First-principles data

| Compound | Symmetry | Functional | Result | measured |
|---|---|---|---|---|
| Sb4Te3 | P-3m1 | r²SCAN+rVV10 | K0 34 GPa | - |
| Mn2NiSn | F-43m | DFT-r2SCAN | magnetic moment 0.08 μ_B/atom | Mn2NiSn (alloy, Fm-3m): saturation moment per atom = 0.7 μB (3 K, SQUID M(H) extrapolated from 7 T to zero field) |
| cobalt pyroarsenate | Cc | r²SCAN+U | K0 102 GPa | - |
| Ag2Cu3O6 | P-1 | DFT-r2SCAN | E_form -0.47 eV atom⁻¹ | - |